Task: estimate the HSE06@PBE result for the (001) surface of clinopyroxene MgGeO3 (C2/c) (5.1 Å film).
Answer: VBM depth below vacuum 7.74 eV

Task: estimate the HSE06@PBE result for H4Li2Pt (I4/mmm).
Answer: calculated Eg 2.93 eV

Task: estimate the BLYP result for ZrTiO4 (I-4m2).
Answer: calculated largest eigenvalue gap in the neighborhood of the Fermi level 2.157 eV and calculated HOMO-LUMO energy gap ΔEHL 2.157 eV
Experimentally, ZrTiO4 (alloy, Pbcn) has a band gap of 3.65 eV (diffuse reflectance at room temperature).

Q: What does GGA-PBE give for the (100) face of Mo5Nb (P2/m) (5.5 Å film)?
A: The work function is 3.91 eV.

Q: What does GGA-PBEsol give for the (100) face of CN2NbW2 (C2) (12.1 Å film)?
A: The calculated Eg is 0.00 eV.

Q: What does GGA-PBE give for Sc substituting for Sn in BaPbSn2O6 (I-42m) (1 in 6)?
A: The unit-cell parameter a is 5.843 Å, the c lattice constant is 8.406 Å, the average distance from the dopant site to its 6 nearest neighbors is 2.123 Å and the change in cell volume per atom is -0.129 %.

Task: estimate the AM05 result for an aluminum atom occupying a silicon lattice site (AlSi) in GeNi4Si (Pmn21) (1 in 4).
Answer: density of states within about 0.4 eV of the Fermi energy 0.446 states/eV per atom

Q: What does MACE-MPA-0 (machine-learned potential) give for the (001) face of NiSiTi (P4/nmm) (6.2 Å film)?
A: The surface energy γ is 1.91 J/m^2.